NaO [Immm]; DFT (PBEsol); hole effective mass m<sub>h</sub>* harmonically averaged over directions 2.834 m_e
In<sub>7</sub>Te<sub>10</sub> [R32]; HSE06@PBE; calculated band gap E<sub>g</sub> 1.65 eV
CaF2-type NiSi<sub>2</sub>; DFT (PBEsol); elastic constant C<sub>44</sub> 75.65 GPa; Voigt-Reuss-Hill Poisson ratio ν<sub>VRH</sub> 0.351; speed of sound (longitudinal, polycrystalline) 6.837 km/s; polycrystalline shear wave velocity 3.273 km/s; elastic-constant Debye temperature T<sub>D</sub> 465.4 K
MgDyCr [Pnma]; DFT (PBE); E<sub>form</sub> 0.30 eV atom⁻¹
CdZnGa4O8 [F-43m]; MACE-MPA-0 (machine-learned potential); lowest optical phonon frequency at Γ (imaginary shown as negative) 119.6 1/cm
SiZrCrN3 [P3m1]; hybrid DFT (HSE06); maximum atom-resolved spin moment 2.315 μB
Li<sub>6</sub>CO [P-6m2]; DFT (LDA); electronic DOS in a window of about ±0.2 eV centered on the Fermi energy 0.113 states/eV per atom
YAgGe [P-62m], -1% axial strain in the [11-20] direction; DFT (PBEsol); atomic volume 19.8 A^3/atom
Ru<sub>2</sub>CoNiSi<sub>8</sub> [C2/m], (001) biaxial strain, ε = +2%; DFT (PBE); atomic volume 14.4 A^3/atom
ordered MgSi<sub>0.5</sub>Ge<sub>0.5</sub>O<sub>3</sub> [Cm]; DFT (LDA) (remark: doubtful); hole effective mass m<sub>h</sub>* harmonically averaged over directions 6.364 m_e
CaMg4Ta [P-6m2]; DFT (PBE); E<sub>form</sub> 0.28 eV atom⁻¹
Cu<sub>2</sub>SnS<sub>3</sub> [Cm], atomic ordering with Imm2 symmetry; DFT (PBE); relative energy vs. Cc ordering -0.459 meV per atom
Sc2TaNbSe6 [R3], +3% biaxial strain in the (0001) plane, other dimensions held; SevenNet-0 (machine-learned potential); E<sub>strained</sub> − E<sub>unstrained</sub> 15.96 meV per atom; ⟨σ<sub>∥</sub>⟩ (tension positive) 3.429 GPa
Ti6AlSiC4 [P-6m2], +3% biaxial strain in the (0001) plane; MS2; calculated band gap E<sub>g</sub> 0.00 eV
AlVAs<sub>2</sub>I<sub>2</sub> [Cm], -3% axial strain in the [010] direction; PBE+D3(BJ); electronic DOS in a window of about ±0.2 eV centered on the Fermi energy 0.378 states/eV per atom; spin polarisation near the Fermi level 13.11 %; maximum atom-resolved spin moment 0.713 μB; E<sub>strained</sub> − E<sub>unstrained</sub> 6.344 meV per atom; uniaxial stress (+ tensile, − compressive) -2.499 GPa
Ga5NP3As [Imm2]; PET-OMat-S (machine-learned potential); atomic volume 19.3 A^3/atom
ordered Al<sub>1.5</sub>Ga<sub>1.5</sub>N<sub>2</sub>As [Amm2]; DFT (PBE); electronic DOS in a window of about ±0.4 eV centered on the Fermi energy 0.221 states/eV per atom
La<sub>2</sub>ScYO<sub>6</sub> [P4/mmm]; DFT (PBEsol) (remark: doubtful); hole effective mass m<sub>h</sub>* harmonically averaged over directions 0.688 m_e
SiO<sub>2</sub> [I4/mmm], -2% axial strain in the [100] direction; SCAN; calculated direct band gap 6.006 eV [measured: unstrained SiO2 (P42/mnm): optical gap = 8.75 eV (single crystal, 290 K, optical absorption threshold)]
Mo2Ru2CN3 [P3m1], at 12 GPa; DFT (r2SCAN); relative volume variation -4.566 %
α-Si<sub>3</sub>N<sub>4</sub> [P31c], (0001) biaxial strain, ε = -0.5%; DFT (PBE); calculated band gap E<sub>g</sub> 4.78 eV [measured: unstrained Si3N4 (P31c): optical gap = 5.6 eV (powder, diffuse reflectance edge)]
Hf3Al3C5 [P63/mmc], at 5 GPa; WC; electronic DOS in a window of about ±0.4 eV centered on the Fermi energy 0.081 states/eV per atom
GeSe<sub>2</sub> [P4<sub>2</sub>/nmc]; hybrid DFT (HSE06); calculated direct band gap 1.033 eV [measured: GeSe2 (P21/c): band gap = 2.5 eV (crystalline)]
zinc-blende ZnTe; PBEsol+D3(BJ)+SOC; atomic volume 27.0 A^3/atom [measured: volume = 28.08 Å³/atom (diffraction)]
delafossite ScCuO<sub>2</sub> [R-3m], pressurized to 1.5 GPa; DFT (r2SCAN); average electron effective mass 0.69 m_e
ScB3O6 [C2]; MACE-MPA-0 (machine-learned potential); E<sub>form</sub> -2.85 eV atom⁻¹
TlFeTiO4 [Pnma]; PBE+U; atomic volume 13.2 A^3/atom
PbSnO3 [P4mm]; DFT (PBE); unit-cell parameter a 4.120 angstrom
CoIrCl<sub>6</sub>, two-dimensional structure; TPSS; E<sub>vac</sub> − E<sub>CBM</sub> 5.32 eV
RhB [P63/mmc]; DFT (LDA); electronic DOS in a window of about ±0.2 eV centered on the Fermi energy 0.128 states/eV per atom
W<sub>3</sub>Pt<sub>2</sub>Si<sub>4</sub> [C2/m]; DFT (LDA); calculated band gap E<sub>g</sub> 0.00 eV
CoAg<sub>2</sub>Al<sub>3</sub> [P3m1], spin-restricted; DFT (r2SCAN); electronic DOS in a window of about ±0.4 eV centered on the Fermi energy 0.537 states/eV per atom